Simulation summary

compound & space group & system & method & remark & result & lab value \\
\hline
orthorhombic LaGaAsBi & C222_1 & at p = 1 GPa & r2SCAN & - & volume per atom 26 Å^3/atom & - \\
trigonal In6N4PAs & P3m1 & +2% (0001) biaxial strain, out-of-plane dimension fixed & PBEsol & - & mean in-plane stress (negative in compression) 3.898 GPa & - \\
hexagonal Co3Si & P6_3/mmc & +2% axial strain in the [0001] direction & BEEF-vdW & - & volume per atom 11 Å^3/atom & - \\
monoclinic SbAsTe3 & C2/m & - & optB86b-vdW & - & volume per atom 31 Å^3/atom & - \\
InBr3 & - & freestanding sheet & r2SCAN & - & ionization potential 7.7 eV & - \\
LaSb & P63/mmc & - & BEEF-vdW & - & volume per atom 37 Å^3/atom & LaSb (Fm-3m): volume 33.93 Å³/atom (diffraction) \\
monoclinic GaIn3TeS3 & Pm & (001)-plane biaxial strain: -0.5% & vdW-DF-cx & - & computed smallest direct gap 1.233 eV & - \\
cubic NbCsN2 & Fd-3m & - & r2SCAN0 & - & computed energy band gap 3.6 eV & - \\
cubic AlPdCr4S8 & F-43m & ↑↑ spin arrangement & r2SCAN & - & total magnetic moment per atom 0.8 Bohr magnetons per atom & - \\
L12 Co3Ti & - & +0.75% axial strain in the [111] direction & PBEsol & - & computed energy band gap 0.0 eV & - \\
monoclinic NbBiSr2O6 & C2/m & - & r2SCAN & - & electron band mass 0.50 mₑ & - \\
trigonal ZrSeTe & P3m1 & (0001)-plane biaxial strain: +2.4% & HSE06 & - & computed energy band gap 0.0 eV & - \\
rhombohedral BiIn2Te & R-3m & - & HSEsol & - & DOS near EF (about ±0.2 eV) 0.310 states/eV per atom; Fermi-surface average of vF 11.12 10⁵ m/s & - \\
YSc2InN & P4/mmm & - & MACE-MPA-0 (machine-learned potential) & without LO-TO splitting & highest Γ-point phonon frequency 390 cm⁻¹ & - \\
tetragonal Ga4Ta2Sc & I4/mmm & (001)-plane biaxial strain: +1.5% & LDA+SOC & - & DOS near EF (about ±0.2 eV) 0.407 states/eV per atom; E_strain 6.997 meV atom⁻¹; mean in-plane stress (negative in compression) 4.397 GPa & - \\
rhombohedral Al3CuIr3 & R3m & - & r2SCAN & - & density 12.13 g/cm³; average nearest-neighbor distance ⟨dNN⟩ 2.591 Å; cell parameter a 2.778 Å; c lattice constant 44.31 Å; average Ir-site bond length (12 nearest neighbors) 2.733 Å & - \\
tetragonal ZnAg2SiS4 & I-4 & - & PBEsol & - & volume per atom 20 Å^3/atom & - \\
orthorhombic Al2Ru & Fddd & (001)-plane biaxial strain: +2% & PET-OMAD-S (machine-learned potential) & - & volume per atom 14 Å^3/atom & - \\
monoclinic Ag5CuAs2S8 & C2 & at p = 1 GPa & HSE06 & - & volume per atom 22 Å^3/atom & - \\
hexagonal Hg3S2Se & P6_3mc & +3% (0001) biaxial strain, out-of-plane dimension fixed & r2SCAN & - & E_strain 17.38 meV atom⁻¹; mean in-plane stress (negative in compression) 3.236 GPa & - \\
tetragonal AgZrHf & P4/nmm & - & N12 & - & formation enthalpy -0.1 eV/atom & - \\
triclinic YBaLiICl5 & P1 & with the lattice vectors of LiBaBiICl5 & r2SCAN & doubtful & hole effective mass (harmonic mean over directions) 4.088 mₑ & - \\
monoclinic TaCa3O6 & C2/m & (100)-plane biaxial strain: +1.5% & MACE-MPA-0 (machine-learned potential) & - & volume per atom 14 Å^3/atom & - \\
rhombohedral Cu3Au2 & R-3m & - & PBEsol & - & DOS near EF (about ±0.2 eV) 0.303 states/eV per atom & - \\